compound	symmetry	functional	result
(100) Au3NbTe4 surface	P-43m	r2SCAN+rVV10	surface energy per unit area 0.46 J/m2
ScHf3N4Te2	P-3m1	r2SCAN meta-GGA	net magnetic moment μ 0.00 Bohr magnetons per atom
(013) HfCuSi surface	Pnma	r2SCAN meta-GGA	surface energy per unit area 2.07 J/m2
KNbO2	P-62m	r2SCAN meta-GGA	V/N 13.1 Å3/atom
SrPdF6	R-3	HSE06 hybrid DFT	calculated band gap 4.50 eV
CdZnMn2Te4	P-42m	r2SCAN+rVV10	V/N 31.0 Å3/atom
(110) NbInAl2 surface	I4/mmm	DFT (PBEsol)	surface energy per unit area 1.53 J/m2
CsIn2Te4	P-1	r2SCAN+rVV10	V/N 45.3 Å3/atom
wadsleyite (Mg2SiO4)	-	a hybrid's calculation of manganese's light (HSE06 ΔSCF on r2SCAN+U's structure, scaled to measurement)	Mn²⁺ photoluminescence (PL) energy 1.51 eV
MgCu	P6_3/mmc	r2SCAN meta-GGA	net magnetic moment μ 0.00 Bohr magnetons per atom
MgCd2P2	P-3m1	r2SCAN+rVV10	V/N 20.3 Å3/atom
Cs2Pd3S4	Fmmm	DFT (PBEsol)	G 10 GPa; Young's modulus (Y) 25 GPa
Rb3NbO4	Pnma	r2SCAN meta-GGA	bulk modulus B 28 GPa
Mg2Ni4Ir9Cu5	R3m	r2SCAN meta-GGA	E_form 0.04 eV/atom
Si4TeBr6	I-4	r2SCAN+rVV10	net magnetic moment μ 0.00 Bohr magnetons per atom
Ce3BiGe4O16	C222	r2SCAN meta-GGA	G 54 GPa; Young's modulus (Y) 146 GPa